DFT-LDA predicts that cubic In4NP3 in P-43m, cubic (remark: doubtful: it includes the strain energy of another functional's geometry) has an excess enthalpy over a mechanical mixture of F-43m InP and F-43m InN of 98.73 meV per atom.
DFT-LDA predicts that CdClI in P3m1 has a calculated bandgap energy of 1.70 eV.
LDA (VWN) predicts that Ti4AgAl3 in I4/mmm (on the lattice of Sc4AgAl3) has a calculated bandgap energy of 0.00 eV.
PET-OMAD-S (machine-learned potential) gives tetragonal Ga2Se2Te in I41md, tetragonal (-3% [001] uniaxial strain) a V/N of 27.6 Å3/atom. Experimentally, unstrained Ga2Se2Te (I41md) has a volume of 28.26 Å³/atom (diffraction).
MS0 gives hexagonal InZnZr in P63/mmc, hexagonal a density of states within about 0.2 eV of the Fermi energy of 0.819 states/eV per atom.
mBJ gives rhombohedral CrF6Zn in R-3, rhombohedral (-2.4% [0001] uniaxial strain) a highest spin moment of any atom of 1.600 μ_B.
HSE06 hybrid DFT gives Mg2Ge2PN3 in C2 a calculated bandgap energy of 2.36 eV.
PET-OMAD-S (machine-learned potential) gives tetragonal AsB2P in P-4m2, tetragonal a C44 of 139.2 GPa, a Poisson's ratio (Hill) of 0.179, an empirical Vickers hardness estimate of 17.87 GPa, a longitudinal acoustic velocity (polycrystalline average) of 8.472 km s⁻¹, a vt (polycrystal) of 5.299 km s⁻¹ and a Debye temperature derived from elastic moduli of 747.6 K.
DFT-LDA predicts that rhombohedral NaPt2Se3 in R-3m, rhombohedral has a hole effective mass (harmonic mean over directions) of 0.511 m_e.
AM05+U+SOC gives monoclinic CaMnO8S2 in C2/m, monoclinic (remark: doubtful) a hole effective mass (harmonic mean over directions) of 2.230 m_e.
DFT (PBEsol) gives orthorhombic Ge3SeTe2 in Immm, orthorhombic a V/N of 24.3 Å3/atom.
r2SCAN meta-GGA predicts that vanadium dioxide(R) (at 10 GPa) has a magnetic moment per atom of 0.33 μ_B/atom.
DFT-LDA gives hexagonal AlC2InTi4 in P-6m2, hexagonal a density of states within about 0.2 eV of the Fermi energy of 0.326 states/eV per atom.
DFT (PBEsol) predicts that monoclinic AsGe4Sb3Sr2 in Cm, monoclinic has a V/N of 26.4 Å3/atom.
rigid-ion Morse (force field) predicts that orthorhombic BaCa2O3 in Immm, orthorhombic has a lowest zone-centre optic mode frequency (negative when imaginary) of 26.97 cm⁻¹.
DFT (PBEsol) predicts that Sc2WB6 in P6/mmm has a density of states within about 0.2 eV of the Fermi energy of 0.113 states/eV per atom, a Voigt–Reuss–Hill shear modulus of 242.2 GPa, a VRH-averaged elastic modulus E of 550.1 GPa, a C11 of 612.7 GPa, a C12 of 55.53 GPa and a C13 of 129.6 GPa.